Task: estimate the r2SCAN result for orthorhombic HfZrAg [Immm].
Answer: calculated band gap Eg 0.00 eV

Task: estimate the r2SCAN result for hexagonal TiIrGe [P-6m2].
Answer: calculated band gap Eg 0.00 eV
In experiments on TiIrGe (Pnma), the band gap is 0 eV (a metal, no gap).

Task: estimate the HSE06 result for hexagonal BaAlBO3F2 [P6_3/m] (4 GPa).
Answer: relative volume variation -4.964 %

Q: What does optPBE-vdW give for tetragonal Rb2Sc2Bi2Te [I4/mmm]?
A: The density of electronic states g(E) within roughly 0.2 eV on either side of the Fermi level is 0.330 states/eV per atom.

Q: What does TM give for Pt3Fe3Cu2 [Cmmm]?
A: The density of electronic states g(E) within roughly 0.2 eV on either side of the Fermi level is 0.620 states/eV per atom, the spin polarisation of the electronic states near the Fermi level is -59.34 % and the largest single-site spin moment (m_max) is 3.069 Bohr magnetons.

Q: What does PBEsol give for Nb5WCo4 [P4/mmm] (on the lattice of Nb5WMo4)?
A: The net magnetic moment μ is 0.67 μB per atom.

Task: estimate the PBEsol result for β1-Cu3Al (+0.75% equibiaxial strain in (110)).
Answer: calculated band gap Eg 0.00 eV

Q: What does LDA give for tetragonal AgMnSi [P4/nmm]?
A: The net magnetic moment μ is 0.65 μB per atom.